| crystal | space group | case | experiment | method | remark | result |
|---|---|---|---|---|---|---|
| Pb3STe2 | I4/mmm | -0.8% biaxial strain in the (001) plane | - | r2SCAN | - | cell parameter a 4.478 Å; c-axis lattice parameter 19.05 Å; density 7.902 g/cm^3; average distance from each atom to its closest neighbor 3.065 Å; d_min(S–first shell) 2.957 Å; longest S bond length in the first coordination shell 3.166 Å |
| ordered HgCl0.5I0.5 | I4mm | +3% uniaxial strain along [110] | - | GW (G0W0 from PBE) | - | computed band gap 2.98 eV |
| MoNTi | I-4m2 | -1% uniaxial strain along [001] | - | RPBE | - | D(E) averaged from about 0.2 eV below to about 0.2 eV above E_F 0.531 states/eV per atom |
| NbO6Sr2Ti | P4/mmm | -3% biaxial strain in the (001) plane | - | r2SCAN+rVV10 | doubtful: the k-mesh, or the interpolation on it, may be too coarse | D(E) averaged from about 0.2 eV below to about 0.2 eV above E_F 0.193 states/eV per atom |
| hydrogen chloride | I4mm | at 4 GPa | HCl (β, Fm-3m) at ambient pressure: density 1.47 g/cm³ (107 K) | r2SCAN+D3(BJ) | - | c-axis lattice parameter 4.814 Å; density 2.054 g/cm^3; average distance from each atom to its closest neighbor 1.283 Å; d_min(Cl–first shell) 1.283 Å; longest Cl bond length in the first coordination shell 1.283 Å |
| HfSiO4 | F-43m | - | - | PBEsol | doubtful | computed E_g^dir 4.918 eV |
| NaInO2 | R-3m | at 10 GPa | NaInO2 (rhombohedral delafossite, R-3m) at ambient pressure: a = 3.235 Å (hexagonal setting) | PBE | - | cell parameter a 3.205 Å; c-axis lattice parameter 15.88 Å; density 5.986 g/cm^3; average distance from each atom to its closest neighbor 2.235 Å; d_min(Na–first shell) 2.364 Å; longest Na bond length in the first coordination shell 2.364 Å |
| hcp gold | - | - | - | r2SCAN | without LO-TO splitting | ω_max(Γ) 137 cm-1 |
| S | P3121 | - | S (orthorhombic S8, Fddd): highest zone-centre phonon 470 cm⁻¹ (powder, Raman) | PBEsol+D3 | without LO-TO splitting | ω_max(Γ) 423 cm-1 |
| L12 FeNi3 | - | +0.8% biaxial strain in the (110) plane | unstrained FeNi3 (Pm-3m): volume 11.14 Å³/atom (diffraction) | PBEsol | - | volume 10.7 Å3/atom |
| CrF6V | - | sheet | - | PBEsol | - | average distance from each atom to its closest neighbor 1.923 Å; vertical height h between the lowest and highest atoms 2.043 Å; cell parameter a 5.178 Å; average distance from the F site to its 2 nearest neighbors 1.932 Å |
| B2 TiZn | Pm-3m | - | a = 3.146 Å (B2 (CsCl type)) | PBEsol | - | density 6.332 g/cm^3; average distance from each atom to its closest neighbor 2.682 Å; cell parameter a 3.097 Å; average distance from the Ti site to its 8 nearest neighbors 2.682 Å |
| Na2CO3 | C2/m | -1.2% biaxial strain in the (001) plane | - | PBE | - | computed E_g^dir 3.922 eV |
| ordered Sn0.25Ge0.5Si0.25O2 | P2/m | +1% biaxial strain in the (001) plane, other dimensions held | - | rigid-ion Morse (force field) | - | E_strain 3.678 meV per atom; average in-plane stress (tensile positive) 5.915 GPa |
| ordered SnS0.5Te0.5 | Cm | - | - | PBEsol | - | density 6.075 g/cm^3; average distance from each atom to its closest neighbor 2.909 Å; cell parameter a 7.389 Å; b 4.265 Å; c-axis lattice parameter 7.316 Å; conventional unit-cell parameter β 109.7 ° |
| Cd3PbSe4 | Cm | - | - | LDA | - | hole effective mass m_h* harmonically averaged over directions 0.582 m_0 |
| Bi2SZn4 | P4/mmm | - | - | PBEsol | - | D(E) averaged from about 0.2 eV below to about 0.2 eV above E_F 0.397 states/eV per atom |
| rutile (titania) | - | +3% biaxial strain in the (110) plane, other dimensions held | - | LDA | - | average distance from each atom to its closest neighbor 1.966 Å; d_min(O–first shell) 1.955 Å; longest O bond length in the first coordination shell 2.031 Å |
| Bi2TiAlO6 | Fm-3m | - | - | revTPSS | doubtful | D(E) averaged from about 0.2 eV below to about 0.2 eV above E_F 0.323 states/eV per atom |
| SnSiO4 | C2 | +1% uniaxial strain along [001] | - | MS2 | - | computed E_g^dir 3.374 eV |
| Co3PtSi4 | R3 | - | - | PBE | doubtful: it includes the strain energy of another functional's geometry | ΔE_f -0.47 eV per atom |
| InNi2Sb | Pmn21 | -4.5% uniaxial strain along [001] | - | RPBE | - | D(E) averaged from about 0.2 eV below to about 0.2 eV above E_F 0.552 states/eV per atom; E_strain 4.751 meV per atom; longitudinal stress in uniaxial tension (+) or compression (−) -1.491 GPa |
| ordered PdGe0.25Si0.75 | Pm | - | - | PBE | - | D(E) averaged from about 0.2 eV below to about 0.2 eV above E_F 0.238 states/eV per atom |
| ordered Ga0.5Al0.5P0.5Sb0.5 | I-4m2 | - | - | r2SCAN+SOC | doubtful: it includes the strain energy of another functional's geometry | total-energy difference E − E(ordered Pmm2) -0.250 meV per atom |
| Ir2NbO8Ti | Cmmm | at 8 GPa | - | PET-OMAD-S (machine-learned potential) | - | volume 10.5 Å3/atom |
| ordered InP0.375As0.625 | P2 | - | - | r2SCAN | - | ΔE_f -0.38 eV per atom |
| cesium tetrahydroaluminate | Cmc21 | - | - | PET-MAD-S 1.6 (machine-learned potential) | - | E − E(I-4m2) 28.50 meV per atom |
| LaMnZn2 | P4/mmm | spins alternating (001) planes | - | PW91 | - | magnetic moment 0.00 μB/atom |
| YAl3Ga2N6 | P3m1 | -3.6% biaxial strain in the (0001) plane | - | PET-OMat-S (machine-learned potential) | - | volume 9.3 Å3/atom |
| Cs4O4Sn | C2/c | - | - | PBE | - | softest optical mode frequency at q = 0 (negative if unstable) 28.50 cm-1 |
| lithium manganese(III) oxide | C2/m | at 10 GPa | LiMnO2 (Pmmn) at ambient pressure: volume 9.26 Å³/atom (diffraction) | PBEsol | - | volume 8.4 Å3/atom |
| rock-salt TiC | Fm-3m | at 6 GPa | - | revTPSS | - | D(E) averaged from about 0.2 eV below to about 0.2 eV above E_F 0.145 states/eV per atom |